Calculated properties

hexagonal BSb (space group P-6m2)
functional: rev-vdW-DF2
C44: 5.75 GPa

Ca2LaSiP (space group P4mm)
functional: SevenNet-0 (machine-learned potential)
C44: 3.61 GPa
ν (Hill average): 0.395
speed of sound (longitudinal, polycrystalline): 4.020 km/s
polycrystalline shear wave velocity: 1.673 km/s
θD from elastic constants: 176.2 K

Pt
functional: GGA-PBE
C44: 79.83 GPa
ν (Hill average): 0.381
speed of sound (longitudinal, polycrystalline): 4.083 km/s
polycrystalline shear wave velocity: 1.790 km/s
θD from elastic constants: 240.6 K
measured: C44 76.5 GPa (single crystal, 300 K), Poisson's ratio 0.39 (298 K, annealed), longitudinal speed of sound 4.08 km/s (polycrystal), transverse speed of sound 1730 m/s (293 K), Debye temperature 240 K (fcc)

tetragonal In2PAs (space group P-4m2)
functional: PET-MAD-S 1.6 (machine-learned potential)
C44: 37.04 GPa
ν (Hill average): 0.306
calculated Vickers hardness (empirical relation): 4.057 GPa
speed of sound (longitudinal, polycrystalline): 4.316 km/s
polycrystalline shear wave velocity: 2.284 km/s
θD from elastic constants: 253.2 K

trigonal TaNbC (space group P3m1)
functional: PET-OMAD-S (machine-learned potential)
C44: 65.85 GPa
ν (Hill average): 0.314
speed of sound (longitudinal, polycrystalline): 5.337 km/s
polycrystalline shear wave velocity: 2.779 km/s
θD from elastic constants: 386.8 K

hexagonal InTe (space group P6_3/mmc), same cell size and shape as InSe
functional: LDA
remark: doubtful
C44: 16.37 GPa
ν (Hill average): 0.363

trigonal HgCdSe2 (space group P3m1)
functional: GGA-PBEsol
C44: 11.93 GPa
ν (Hill average): 0.375
speed of sound (longitudinal, polycrystalline): 3.206 km/s
polycrystalline shear wave velocity: 1.435 km/s
θD from elastic constants: 157.5 K

Al4As3Sb (space group P3m1)
functional: SevenNet-l3i5+D3(BJ) (machine-learned potential)
C44: 22.72 GPa
ν (Hill average): 0.319
calculated Vickers hardness (empirical relation): 3.991 GPa
speed of sound (longitudinal, polycrystalline): 5.063 km/s
polycrystalline shear wave velocity: 2.611 km/s
θD from elastic constants: 300.4 K

rhombohedral Zn5S4Te (space group R3m)
functional: PET-MAD-S 1.6 (machine-learned potential)
C44: 28.28 GPa
ν (Hill average): 0.295
speed of sound (longitudinal, polycrystalline): 4.914 km/s
polycrystalline shear wave velocity: 2.648 km/s
θD from elastic constants: 317.7 K

delafossite AuAlO2 (space group R-3m)
functional: MACE-MPA-0 (machine-learned potential)
C44: 43.43 GPa
ν (Hill average): 0.310
speed of sound (longitudinal, polycrystalline): 5.330 km/s
polycrystalline shear wave velocity: 2.799 km/s
θD from elastic constants: 412.5 K

In2GaSb3 (space group P3m1)
functional: PET-MAD-S 1.6 (machine-learned potential)
C44: 20.88 GPa
ν (Hill average): 0.277
calculated Vickers hardness (empirical relation): 3.488 GPa
speed of sound (longitudinal, polycrystalline): 3.667 km/s
polycrystalline shear wave velocity: 2.036 km/s
θD from elastic constants: 210.5 K

trigonal Hg2ZnTe3 (space group P3m1)
functional: AM05
remark: doubtful: the k-mesh, or the interpolation on it, may be too coarse
C44: 13.18 GPa
ν (Hill average): 0.345
speed of sound (longitudinal, polycrystalline): 2.889 km/s
polycrystalline shear wave velocity: 1.405 km/s
θD from elastic constants: 145.3 K